Calculated properties

Compound; Space group; Theory; Result; experiment
Rb2YBiS4; P2/m; DFT-HSE06; calculated least direct gap 2.97 eV; -
tetragonal Cd1 Na2 Te2; P4̄m2; HSEsol; "calculated least direct gap 2.10 eV; density 4.02 g/cm³"; -
tetragonal Cd1 La2 O2 Se2; P4₂/nmc; DFT-HSE06; calculated least direct gap 3.10 eV; band gap = 3.3 eV (tetragonal, approximate)
rock-salt CsF; -; DFT-HSE06; "calculated least direct gap 7.53 eV; density 4.51 g/cm³; energy above competing phases -344 meV/atom"; density = 4.64 g/cm³ (single crystal)
tetragonal Br2 Ca2 Cu1 O2; I4/mmm; r2SCAN+rVV10; calculated least direct gap 1.20 eV; -
spinel CdCr₂S₄; Fd3̄m; r2SCAN+rVV10; calculated least direct gap 1.39 eV; -
Ra2SnO4; I4/mmm; DFT-HSE06; "calculated least direct gap 4.30 eV; density 8.70 g/cm³; energy above competing phases -39 meV/atom"; -
monoclinic Br4 Mg1 Sn1; C2/m; DFT-HSE06; calculated least direct gap 3.51 eV; -
rhombohedral B2 H8 K1 Na1; R3̄m; DFT-r2SCAN; calculated least direct gap 7.06 eV; -
monoclinic Ag1 Cr1 P2 S6; P2/c; DFT-PBE; calculated least direct gap 1.39 eV; optical gap = 1.32 eV (300 K, absorption onset from transmission and reflection)
KSr2SbI2; P-3m1; DFT-HSE06; calculated least direct gap 2.00 eV; -
vacancy-ordered double perovskite Tl₂ZrCl₆; -; HSEsol; "calculated least direct gap 4.70 eV; calculated band gap with spin-orbit coupling 4.53 eV; density 4.80 g/cm³; energy above competing phases 8 meV/atom"; density = 4.65 g/cm³
triclinic As3 Ir1 Si5; P1; DFT (LDA); calculated least direct gap 1.18 eV; -
CsFe2O4; P-62c; r2SCAN+U; calculated least direct gap 0.48 eV; -
Tl2MnPdF6; P4/mmm; DFT-HSE06; "calculated least direct gap 3.05 eV; density 7.13 g/cm³"; -
K2TlCl3; Cmmm; PBE0; "calculated least direct gap 5.68 eV; density 3.83 g/cm³"; -
Cs2Rb2KF5; P42/m; DFT-HSE06; calculated least direct gap 7.31 eV; -
triclinic Br1 Mo1 Te4; P1̄; DFT-HSE06; calculated least direct gap 1.27 eV; -
Lu2Te3; Fddd; DFT-HSE06; calculated least direct gap 1.11 eV; -
TlSe-type TlInTe₂; -; DFT-HSE06; calculated least direct gap 1.08 eV; -
M'-LuTaO₄; -; r2SCANh; "calculated least direct gap 5.91 eV; density 9.81 g/cm³; energy above competing phases -65 meV/atom"; LuTaO4 (phase not stated): density = 9.75 g/cm³
Tl2Hg3Se3S; P-1; DFT-HSE06; calculated least direct gap 2.08 eV; -
orthorhombic Cs2 Mg1 S4 Ti1; Fddd; DFT-PBE; calculated least direct gap 2.23 eV; -
monoclinic As1 La1 O3; P2₁/m; DFT-PBE; calculated least direct gap 2.71 eV; -
rhombohedral F5 Li1 Na4; R3̄m; DFT-PBE; calculated least direct gap 6.31 eV; -
orthorhombic Li2 Se1; Pnma; DFT-HSE06; "calculated least direct gap 4.14 eV; density 3.10 g/cm³; energy above competing phases 52 meV/atom"; Li2 Se1 (Fm-3m): density = 2.91 g/cm³
orthorhombic Cs1 I4 Li1 Mg1; I222; DFT-r2SCAN; calculated least direct gap 4.71 eV; -
monoclinic Br6 Ra1 Th1; C2/c; DFT-r2SCAN; calculated least direct gap 4.29 eV; -
orthorhombic B2 O4 Sr1; Pbcn; DFT-r2SCAN; calculated least direct gap 5.75 eV; -
trigonal S6 Ti1 Zr2; P3̄1m; DFT-HSE06; calculated least direct gap 1.96 eV; -
tetragonal I2 Mo2 O5 Sr3; I4/mmm; DFT-HSE06; calculated least direct gap 2.48 eV; -
rhombohedral F3 Ni1; R3̄; r2SCANh; "calculated least direct gap 2.28 eV; density 4.51 g/cm³"; -